Calculated properties

compound, symmetry, case, experiment, method, remark, result
PbSnSTe, R3m, "(11-20) surface, 6.6 Å film", -, GGA-PBE, -, electron affinity (EA) 4.0 eV
rock-salt PbTe, Fm-3m, "(001) surface, 6.4 Å film", -, TPSS, doubtful: it includes the strain energy of another functional's geometry, surface energy 0.1 J m⁻²
Si₅C₃, P4̄3m, -, -, revPBE, -, mean atomic volume 13 Å3/atom
Ni2GeSi, P21/m, "(010) surface, 6.8 Å film", -, GGA-PBE, -, workfunction 4.6 eV
Ga₄As₃P, P4̄3m, -, -, PET-OMAD-S (machine-learned potential), -, bulk modulus 67 GPa
bcc niobium (110), -, 11.7 Å thick film, work function 4.63 eV ((110) face), GGA-PBE, -, workfunction 4.5 eV
CsKSe (110), F4̄3m, 14.2 Å thick film, -, WC, doubtful: it includes the strain energy of another functional's geometry, surface energy 0.2 J m⁻²
Cd2In2O5, P-3m1, "sheet, 1 layer", -, vdW-DF-cx, -, E_vac − E_VBM 7.9 eV
WCrN₂ (110), I4mm, 3.9 Å thick film, -, GGA-PBE, "doubtful: the k-mesh, or the interpolation on it, may be too coarse", DOS near E_F (about ±0.2 eV) 0.504 states/eV per atom
WMo3S4Se4, Cm, "neutral Se vacancy (site 2 of 4), 24-atom cell", -, PBE+D3(BJ), -, average outward displacement of the defect's nearest neighbors -0.061 Å; largest displacement magnitude among host-lattice atoms 0.081 Å
sinoite (disilicon dinitride oxide), -, "Ga dopant on a Si site (GaSi), 1 in every 12 substituted", -, GGA-PBE, "doubtful: the moment doesn't fit the electron count, so bands are partly filled on this k-mesh", net spin magnetic moment per cell 0.851 Bohr magnetons; maximum local spin moment 0.110 Bohr magnetons
Y₃BiO₄Cl₄, -, free-standing 2D crystal, -, MACE-MPA-0 (machine-learned potential), -, formation enthalpy -2.8 eV per atom
Cd₃ZnS₂Se₂ (112̄0), R3m, 6.2 Å thick film, -, GGA-PBEsol, -, computed E_g^dir 1.726 eV
KI, Fm-3m, "neutral K vacancy, 32-atom cell, K-rich", -, GGA-PBEsol, -, energy of formation 4.3 eV
pentaniobium trisilicide, Fmmm, "Zn dopant on a Si site (ZnSi) (10-fold site), 1 in every 12 substituted", -, GGA-PBEsol, -, DOS near E_F (about ±0.4 eV) 0.389 states/eV per atom
molybdenum mononitride, P6₃/mmc, -, -, LDA, -, DOS near E_F (about ±0.4 eV) 0.405 states/eV per atom
Al₂PAs (112̄0), P3m1, 7.9 Å thick film, -, HSE06@PBE, -, computed E_g^dir 2.520 eV
Al₄SiO₈, C2/m, -, -, GGA-PBEsol, -, formation enthalpy -2.9 eV per atom
SnGe2N4, P21/m, "(010) surface, 4.8 Å film", -, GGA-PBEsol, -, electron affinity (EA) 5.8 eV
rutile MgF2, P42/mnm, -, optical gap 11.8 eV (single crystal), GGA-PBEsol, -, computed largest spacing between adjacent energy levels near the Fermi level 6.915 eV; computed highest occupied to lowest unoccupied eigenvalue gap 6.915 eV
ZrCuSiP (100), P4/nmm, 7.1 Å thick film, -, WC, -, workfunction 4.6 eV
nickel disilicide (0001), P3̄m1, 21.2 Å thick film, -, GGA-PBE, -, computed bandgap 0.0 eV
Zr2Fe, I4/mcm, "(101) surface, 8.3 Å film", -, LDA, doubtful: it includes the strain energy of another functional's geometry, surface energy 2.1 J m⁻²
TaWMoAs₂P, Cm, -, -, r²SCAN, doubtful: it includes the strain energy of another functional's geometry, ΔH_mix relative to TaWMoP₃ (Amm2) and TaWMoAs₃ (Amm2) 19.25 meV/atom